Calculated properties

Compound; Symmetry; measured; Theory; Remark; Result
KTaSe3 (potassium tantalum selenide); Pna2_1; -; DFT-HSE06; -; calculated least direct gap 0.20 eV
Sm30O44(O2); Cm; -; DFT-HSE06; 4f levels left out; calculated least direct gap 5.24 eV
PbPt2I6 (lead platinum iodide); I4/mcm; -; r²SCAN+rVV10; -; calculated least direct gap 1.17 eV
CsBaLa3Sb2TeSeS; R3m; -; DFT-HSE06; -; "calculated least direct gap 1.35 eV; density 5.27 g/cm³"
NiO (nickel oxide); R-3m; -; r²SCAN+U; -; calculated least direct gap 3.51 eV
KSb(BF4)F3; P6_3; -; DFT-PBE; -; calculated least direct gap 5.67 eV
monoclinic As2Te3; -; band gap 1.0 eV (monoclinic, 0 K); DFT-HSE06; -; calculated least direct gap 0.88 eV
alpha-MnS; Fm-3m; -; DFT-HSE06; -; calculated least direct gap 3.46 eV
Ca2YSbO6; R3; -; r²SCANh; -; "calculated least direct gap 5.83 eV; calculated band gap with spin-orbit coupling 5.58 eV; density 4.81 g/cm³; energy above competing phases 22 meV/atom"
NaPF6; R-3; NaPF6 (Fm-3m): density 2.369 g/cm³ (298 K); DFT-HSE06; -; "calculated least direct gap 9.85 eV; density 2.44 g/cm³; energy above competing phases -129 meV/atom"
Li3VO4 (lithium vanadium oxide); P-43m; Li3VO4 (Pmn21): optical gap 3.87 eV (single crystal, UV-visible transmission edge); DFT-HSE06; -; calculated least direct gap 5.55 eV
SiNH; Pca2_1; -; DFT-HSE06; -; calculated least direct gap 6.65 eV
NaMgBi; P4/nmm; -; DFT-HSE06; -; "calculated least direct gap 0.77 eV; calculated band gap with spin-orbit coupling 0.15 eV"
GeIBr2; C2/m; -; DFT-HSE06; -; calculated least direct gap 3.05 eV
β-Li2TiO3; C2/c; density 3.43 g/cm³; DFT-HSE06; -; "calculated least direct gap 5.05 eV; density 3.47 g/cm³; energy above competing phases -49 meV/atom"
Rb3SbBrCl5; P1; -; DFT-HSE06; -; calculated least direct gap 4.13 eV
Cs2Co2O5 (cesium cobalt oxide); I2_13; -; r²SCAN+U; -; calculated least direct gap 1.74 eV
chalcopyrite In0.5Ga0.5P; I-42d; In0.5Ga0.5P (alloy, F-43m): band gap 1.9 eV (295 K); DFT-HSE06; -; calculated least direct gap 2.04 eV
Cs2KCuF6 double perovskite; -; -; DFT-HSE06; -; calculated least direct gap 4.32 eV
chalcopyrite ZnGeAs2; -; band gap 1.15 eV; DFT-HSE06; -; calculated least direct gap 1.12 eV
K2ZnTe2; I4/mmm; K2ZnTe2 (Ibam): band gap 3.0 eV (powder, optical); DFT-HSE06; -; calculated least direct gap 3.42 eV
Ag2Sr9As2S7; R-3m; -; DFT-PBE; -; calculated least direct gap 0.46 eV
LiGe2N3; Cc; LiGe2N3 (Cmc21): band gap 4.16 eV; DFT-r2SCAN; -; calculated least direct gap 2.72 eV
CsGaO2; I-42d; -; r²SCAN+U; -; calculated least direct gap 3.94 eV
BaSrOSe; P4/nmm; -; DFT-HSE06; -; calculated least direct gap 3.01 eV
KAlTe2 (potassium aluminum telluride); I-42d; -; HSEsol; -; "calculated least direct gap 2.99 eV; density 3.78 g/cm³; energy above competing phases 39 meV/atom"
LuSn2NbO6 (lutetium tin niobium oxide); I4/m; -; DFT-r2SCAN; -; calculated least direct gap 1.84 eV
orthorhombic LaScO3; Pnma; band gap 6.0 eV (onset of optical conductivity); DFT-HSE06; -; calculated least direct gap 5.85 eV
PbWO4 (lead tungsten oxide); I4_1/amd; PbWO4 (I41/a): optical gap 4.3 eV (exciton peak from polarized reflectivity); DFT-HSE06; -; calculated least direct gap 4.67 eV
Ra2HgSe2 (radium mercury selenide); P4/nmm; -; HSEsol; -; "calculated least direct gap 1.82 eV; density 7.52 g/cm³; energy above competing phases 84 meV/atom"
RaBaSiSeS3; Pnma; -; r²SCAN+rVV10; -; calculated least direct gap 3.28 eV
H3Br4O2Cl; P1; -; optB86b-vdW; -; calculated least direct gap 1.76 eV